| crystal | space group | case | functional | remark | result | measured |
|---|---|---|---|---|---|---|
| calcium fluoride | Fm-3m | - | PET-OMATPES (a learned potential that was trained on r²SCAN), at its own relaxed structure and not DFT's | - | atomic volume 13.5 Å^3/atom | volume 13.59 Å³/atom (diffraction) |
| zincblende zinc selenide | - | - | HSE | - | formation enthalpy -0.87 eV atom⁻¹ | formation enthalpy -170 kJ/mol (give or take 0.022, at room temperature, by oxide-melt solution calorimetry) |
| chalcopyrite CuGaS2 | I-42d | - | rev-vdW-DF2, under hydrostatic pressure | - | bulk modulus B 79 GPa | bulk modulus 94 GPa (chalcopyrite) |
| RbCu2VS4 | Ama2 | - | MS2 | - | formation enthalpy -0.84 eV atom⁻¹ | - |
| zinc-blende HgSe | F-43m | - | r²SCAN | without LO-TO splitting | top zone-centre optical mode 115 cm^-1 | highest zone-centre phonon 132 cm⁻¹ (far-infrared reflectivity) |
| NaCl-type strontium selenide | - | - | r²SCAN+D4 | - | unit-cell edge length a 6.256 Å | a = 6.246 Å (rock salt) |
| IrGe | Pnma | - | vdW-DF2 | - | formation enthalpy -0.19 eV atom⁻¹ | formation enthalpy -66.21 kJ/mol (direct synthesis calorimetry) |
| cubic spinel cadmium chromite | - | - | vdW-DF2 | - | atomic volume 12.3 Å^3/atom | volume 11.34 Å³/atom (diffraction) |
| cubic Laves phase LuAl2 | - | - | OFR2 | - | unit-cell edge length a 7.667 Å | a = 7.743 Å (X-ray diffraction) |
| NbMn2 | P6_3/mmc | - | r²SCANh | - | atomic volume 15.8 Å^3/atom | - |
| B2 MgAg | Pm-3m | - | revPBE+D3 | - | atomic volume 17.0 Å^3/atom | volume 17.64 Å³/atom (diffraction) |
| BiPS4 | Ibca | - | HSE06, corrected for spin-orbit coupling | - | computed bandgap energy 2.10 eV | - |
| hcp Sc | P63/mmc | - | revTPSS | - | longitudinal sound speed c_l 5.75 km s⁻¹; transverse sound velocity 3.31 km s⁻¹; Debye temperature (Θ_D) 378 K | longitudinal speed of sound 5.57 km/s, transverse speed of sound 3.07 km/s (polycrystal, transducer transit time), Debye temperature 345.3 K (α, 0 K, calorimetric) |
| C15 TaV2 | - | - | AM05 | - | local spin moment on Ta 0.00 μB; local spin moment on V 0.00 μB | - |
| spinel manganese ferrite | - | - | RPBE | - | isotropic modulus of rigidity 51.3 GPa; polycrystalline Young's modulus E 137 GPa; polycrystalline Poisson's ratio ν 0.336; elastic stiffness c11 184 GPa; elastic stiffness c12 116 GPa; elastic stiffness c13 116 GPa | - |
| CaFeSi2O6 hedenbergite | - | - | r²SCAN+D3, Reuss's bound, as under hydrostatic pressure | - | bulk modulus B 119 GPa | bulk modulus 117 GPa (hedenbergite, single crystal, 298 K, X-ray diffraction) |
| CaZn2N2 | P-3m1 | - | LDA | - | computed bandgap energy 1.00 eV | band gap 1.92 eV (trigonal, isostructural to CaMg2N2, ceramic, 300 K, photoluminescence) |
| Mg7Si4O14(OH)2 | C2 | - | r²SCAN+D3 | - | isotropic modulus of rigidity 99.6 GPa; polycrystalline Young's modulus E 245 GPa; polycrystalline Poisson's ratio ν 0.231 | - |
| Na2SrGeS4 | R3c | on the r2SCAN structure | r²SCANh | - | computed bandgap energy 3.82 eV | band gap 3.8 eV (powder, optical absorption edge) |
| B2 TiOs | Pm-3m | - | r²SCAN+rVV10 | - | formation enthalpy -0.80 eV atom⁻¹ | - |
| CrB-type PrNi | - | - | BLYP | - | formation enthalpy -0.41 eV atom⁻¹ | formation enthalpy -56.19 kJ/mol (powder, high-temperature direct synthesis calorimetry) |
| Zn2MoO4(SeO3) | P2_1 | - | optB88-vdW | - | computed E_g^dir 3.62 eV | - |
| monoclinic samarium oxide | - | - | MS2 | 4f levels left out | computed E_g^dir 4.13 eV | Sm2O3 (B-form, C2/m): optical gap 5.04 eV (film, 298 K, UV absorption edge) |
| CsCuS6 | P-1 | - | B3LYP | it relaxed far from the starting structure | computed E_g^dir 3.01 eV | band gap 2.2 eV |
| B2 ScIr | - | - | B3LYP | - | formation enthalpy -1.35 eV atom⁻¹ | formation enthalpy -179.4 kJ/mol (powder, direct synthesis calorimetry) |
| 1T-hafnium ditelluride | - | - | vdW-DF3-opt2 | - | unit-cell edge length a 3.922 Å; c lattice constant 6.655 Å | a = 3.951, c = 6.658 Å |
| CsCl-type TmAu | - | - | PBE0 | - | unit-cell edge length a 3.537 Å | a = 3.516 Å (CsCl type, 298 K) |
| C15 ZrCr2 | - | - | LAK | - | bulk modulus B 82 GPa | bulk modulus 162 GPa (C15) |
| antifluorite sodium selenide | - | on the r2SCAN+rVV10 structure | G0W0@r²SCAN | - | computed E_g^dir 4.22 eV | - |
| diamond cubic silicon | - | on the r2SCAN structure | HSE | - | computed E_g^dir 3.31 eV | smallest direct gap 3.34 eV (at zone centre) |
| β-HfB2O5 | - | - | optB86b-vdW | - | elastic stiffness c33 441 GPa; elastic stiffness c44 151 GPa; elastic stiffness c66 132 GPa | - |
| Heusler Ni2MnSn | Fm-3m | - | GGA-PBE | - | unit-cell edge length a 6.060 Å | a = 6.053 Å (L21, 298 K) |